DFT results

AuBr₄Cu [P31m] | HSE06 hybrid DFT | calculated min. direct gap 1.34 eV
Na₂O₃Si [Cmc2₁] | DFT (PBE) | calculated min. direct gap 4.15 eV
beta-AlLiO₂ | HSE06 hybrid DFT | calculated min. direct gap 7.16 eV
RuNbO4 [Pc] | r2SCAN meta-GGA | calculated min. direct gap 0.55 eV
BaTcI6 [R-3m] | r²SCAN+rVV10 | calculated min. direct gap 0.92 eV
Ho₂MgO₄ [Fd3̄m] | HSE06 hybrid DFT (remark: 4f levels left out) | calculated min. direct gap 5.50 eV
NiO(OH) [Cm] | r²SCAN+U | calculated min. direct gap 0.63 eV
SrTiN2 [I-42d] | r²SCANh | calculated min. direct gap 3.61 eV | theoretical density 4.39 g/cc | energy above the convex hull of competing phases 115 meV/atom; vs experiment: SrTiN2 (P4/nmm): band gap 1.63 eV (polycrystal, optical absorption edge)
TlBiSeI2 [P21/m] | rev-vdW-DF2 | calculated min. direct gap 1.38 eV
PdReCl6 [P-1] | r²SCAN+rVV10 | calculated min. direct gap 0.44 eV
F₆HgPd [R3̄] | HSE06 hybrid DFT | calculated min. direct gap 3.70 eV
matlockite-type CaClH | HSE06 hybrid DFT | calculated min. direct gap 4.94 eV
hollandite-type MnO₂ | HSE06 hybrid DFT | calculated min. direct gap 3.12 eV; vs experiment: MnO2 (pyrolusite, P42/mnm): band gap 0.25 eV
beta-cristobalite O₂Si [Fd3̄m] | HSE06 hybrid DFT | calculated min. direct gap 7.16 eV; vs experiment: O2Si (P42/mnm): optical gap 8.75 eV (single crystal, 290 K, optical absorption threshold)
InLu₃Se₆ [P2₁/m] | HSE06 hybrid DFT | calculated min. direct gap 1.82 eV
AuFeI₄ [I4̄] | r2SCAN meta-GGA | calculated min. direct gap 0.92 eV
AsCoO₄ [Cmcm] | r²SCAN+U | calculated min. direct gap 1.77 eV
Hf₃O₈Ti [I4̄2m] | r²SCANh | calculated min. direct gap 5.02 eV | theoretical density 9.09 g/cc | energy above the convex hull of competing phases 36 meV/atom
AsCdCsS₃ [Ama2] | HSE06 hybrid DFT | calculated min. direct gap 3.41 eV
Cr₂O₉Pb₆ [R32] | r2SCAN meta-GGA | calculated min. direct gap 1.01 eV
RbLuO2 [R-3m] | HSE06 hybrid DFT | calculated min. direct gap 5.11 eV | theoretical density 7.41 g/cc; vs experiment: density 7.6 g/cm³
BrCl₃MgV [P2/m] | r²SCAN+U | calculated min. direct gap 2.33 eV
AlBO₃ [Pbca] | HSE06 hybrid DFT | calculated min. direct gap 8.45 eV
BeMg₂Te₄Zn [I4̄] | HSE06 hybrid DFT | calculated min. direct gap 3.06 eV